Experimentally, unstrained WS2 (3R, R3m) has an optical gap of 2.07 eV. We ran GW (G0W0 from PBE) on 3R-WS2 in R3m (under biaxial strain of +2% in the (10-10) plane) and found that its calculated band gap is 1.5 eV.
When TaNBr in P3m1 (under 1.5 GPa pressure) is calculated with PBE+D3(BJ), the calculated band gap is 0.0 eV.
Experimentally, H2 (solid, P63/mmc) has a band gap of 15.0 eV (solid molecular hydrogen). When H in I4/mmm is calculated with GW (G0W0 from PBE), the calculated band gap is 14.7 eV.
We ran hybrid DFT (HSE06) on InVNAs in P3m1 and found that its calculated band gap is 0.0 eV.
When TlInSb2 in P4/mmm is calculated with DFT (PBEsol), the calculated band gap is 0.0 eV.
We ran hybrid DFT (HSE06) on Ga3O4 in Fd-3m and found that its calculated band gap is 0.0 eV.
We ran DFT (PBE) on SiGe2C in P-6m2 and found that its calculated band gap is 0.0 eV.
Measurements on MgO (Fm-3m) find a band gap of 7.7 eV (direct, optical). When sodalite-type MgO is calculated with hybrid DFT (HSE06), the calculated band gap is 4.4 eV.
When SnGaAg2Cu4 in Amm2 (under biaxial strain of +1% in the (010) plane) is calculated with DFT (PBEsol), the calculated band gap is 0.0 eV.
When Zn2CaP2 in P-3m1 (under biaxial strain of +1.5% in the (11-20) plane) is calculated with HSE06@PBE, the calculated band gap is 1.5 eV.
In the lab, ZrO2 (Fm-3m) shows a band gap of 5.8 eV (cubic fluorite, indirect). When cubic ZrO2 in Fm-3m is calculated with HSE06@PBE, the calculated band gap is 5.3 eV.
In the lab, Mg (P63/mmc) shows a band gap of 0 eV (a metal, no gap). We ran TPSS on hcp Mg in P63/mmc and found that its calculated band gap is 0.0 eV.
Experiment gives HGaO2 (Pnma) a band gap of 4.9 eV (nanostructure, UV-vis absorption). We ran HSE06@PBE on β-HGaO2 in Pmn21 (+2% biaxial strain in the (001) plane) and found that its calculated band gap is 4.7 eV.
We ran optB88-vdW on GaAgPtMg in F-43m (under 4 GPa pressure) and found that its calculated band gap is 0.0 eV.
We ran DFT (LDA) on Zr2Ge2TeO in P4mm and found that its calculated band gap is 0.0 eV.
When ordered Sn0.25Ge0.25Si0.5O2 in Imm2 is calculated with DFT (PBE), the calculated band gap is 2.6 eV.
We ran DFT (r2SCAN) on ordered CaTi0.5Zr0.5O3 in P4/mcc (lattice parameters set to Sr2TiZrO6 values) and found that its calculated band gap is 3.1 eV.
When TiTa2C3 in P-3m1 (lattice parameters set to Hf2TiC3 values) is calculated with optB88-vdW, the calculated band gap is 0.0 eV.
Experiment gives unstrained Si3N4 (P31c) an optical gap of 5.6 eV (powder, diffuse reflectance edge). We ran HSE06+D4 on alpha-Si3N4 (under biaxial strain of -1% in the (11-20) plane) and found that its calculated band gap is 6.0 eV.
We ran DFT (PBE) on AuAlZr2O6 in Pmm2 (at 5 GPa) and found that its calculated band gap is 0.8 eV.
When ordered Ge0.75Si0.25 in R-3m ([11-20]–[1-100] shear strain: +4.5%) is calculated with HSE03, the calculated band gap is 0.3 eV.
When Y3TaO7 in C2221 is calculated with r2SCAN0, the calculated band gap is 6.2 eV.
Experimentally, OsSi (P213) has a band gap of 0.34 eV (cubic FeSi type, 300 K). We ran hybrid DFT (HSE06) on FeSi-type OsSi and found that its calculated band gap is 1.1 eV.
When WMoS2Se2 (alloy, P63/mmc) is measured, the optical gap is 1.74 eV (nanostructure, UV-Vis absorbance). We ran r2SCAN+D3(BJ)-ATM on WMoS2Se2 in P-6m2 (+1% biaxial strain in the (0001) plane, other dimensions held) and found that its calculated band gap is 0.7 eV.